Calculated properties

At the PBE0@PBE level, Ba3ZrPb2O9 (P-3m1) shows a calculated band gap of 3.0 eV.
At the PBEsol level, herzenbergite (tin(II) sulfide) (biaxial ε∥ = +2.4%, (100) plane) shows a calculated smallest direct gap of 1.095 eV. As measured, unstrained SnS (alpha-SnS, orthorhombic Pnma) has a smallest direct gap of 1.3 eV (single crystal, 300 K, spectroscopic ellipsometry).
According to PBE+U, Cu2NiF5 (C2/c) has a lattice constant a of 10.64 Å, a lattice constant b of 5.250 Å, a lattice constant c of 7.326 Å and a β of the conventional cell of 109.2 °.
At the PBE level, TiWTe4 (P-6m2) (lattice parameters set to NbWTe4 values) shows a calculated band gap of 0.0 eV.